First-principles data

According to PBE, β-disodium disulfide (+1% uniaxial strain along [0001], other dimensions held) (remark: without LO-TO splitting) has a highest Γ-point phonon frequency of 431 cm⁻¹. Experiment gives unstrained NaS (P63/mmc) a highest zone-centre phonon of 450 cm⁻¹ (powder, Raman).

At the MACE-MPA-0 (machine-learned potential) level, tetragonal TiZrBa2O6 (P4/mmm) (-1% uniaxial strain along [001]) shows a volume per atom of 14.2 A^3/atom.

According to PBE, Sn (R-3m) has an average DOS within approximately ±0.2 eV of the Fermi level of 0.552 states/eV per atom.

At the PBE+U level, trigonal CrMgLiF6 (P321) shows a total magnetic moment per atom of 0.33 μB/atom.

According to LDA, LuScSi2O7 (C2/c) has a theoretical E_gap of 4.33 eV.

At the HSE06 level, an ultrathin sheet of titanium(II) bromide shows an electron affinity χ of 4.10 eV.

According to PBEsol, ilmenite CdSnO3 (R-3) (-1.5% biaxial strain in the (0001) plane, other dimensions held) has a mean nearest-neighbour distance of 2.073 Å, a d_min(O–first shell) of 2.041 Å and a longest O bond length in the first coordination shell of 2.203 Å.

At the PET-OMat-S (machine-learned potential) level, CoAl2 (Fddd) shows a volume per atom of 14.0 A^3/atom.